Computed values

orthorhombic Ta2Mo3 in Fmmm
functional: PBE
bulk modulus: 232 GPa

WP2 in P-6m2
functional: r2SCAN
bulk modulus: 160 GPa
experimental value: WP2 (Cmc21): bulk modulus = 234 GPa (equation-of-state fit to compression data)

cubic Nb6PbSi in Pm-3
functional: PBEsol
bulk modulus: 183 GPa

rhombohedral ScAl2InO6 in R3
functional: PBEsol
bulk modulus: 186 GPa

hexagonal Al4P2S3 in P-6m2
functional: PBE
bulk modulus: 80 GPa

Sc3AlN4 in C2/m
functional: r2SCAN
bulk modulus: 221 GPa

tetragonal RbK2AuO in P4/mmm
functional: MACE-MPA-0 (machine-learned potential)
bulk modulus: 16 GPa

monoclinic ordered Hf0.25Zr0.25Ti0.5S2 in P2
functional: SevenNet-l3i5 (machine-learned potential)
bulk modulus: 76 GPa

monoclinic NiPt3Si4 in Pm
functional: PBEsol
bulk modulus: 194 GPa

cubic Ta3WC4 in Pm-3m
functional: PET-OMAD-S (machine-learned potential)
bulk modulus: 321 GPa

rhombohedral BiSbBr6 in R3
functional: PET-OMAD-S+D3(BJ) (machine-learned potential)
bulk modulus: 15 GPa

rhombohedral PbSi4C5 in R3m
functional: PET-OMat-S (machine-learned potential)
bulk modulus: 170 GPa

HfTiC in R3m
functional: SevenNet-0 (machine-learned potential)
bulk modulus: 126 GPa

MgCuO2 in P21/m
functional: MACE-MPA-0+D3(BJ) (machine-learned potential)
bulk modulus: 129 GPa

orthorhombic Pd5PtGe3 in Amm2
functional: PET-OMAD-S (machine-learned potential)
bulk modulus: 171 GPa

monoclinic ordered MgSiAs0.5P1.5 in C2
functional: PET-OMat-S (machine-learned potential)
bulk modulus: 67 GPa

CdMg2Zn2O5 in Cm
functional: SevenNet-0 (machine-learned potential)
bulk modulus: 114 GPa

tetragonal ordered Cs0.25Rb0.75Au in P4/mmm
functional: LDA
bulk modulus: 22 GPa

Y2SSe2 in P-6m2
functional: PBE
bulk modulus: 56 GPa

cubic Y3LuN4 in Pm-3m
functional: PET-MAD-S 1.6 (machine-learned potential)
bulk modulus: 151 GPa

galena (PbS) in Fm-3m
functional: PBE
bulk modulus: 52 GPa
experimental value: bulk modulus = 62.8 GPa (rocksalt (B1))

monoclinic ordered Ga0.25Al0.75As0.5Sb0.5 in Pm
functional: SevenNet-0 (machine-learned potential)
bulk modulus: 53 GPa

orthorhombic VPtNi in Imm2
functional: MACE-MPA-0 (machine-learned potential)
bulk modulus: 247 GPa

Al4AsPSb2 in Pm
functional: PBE
bulk modulus: 60 GPa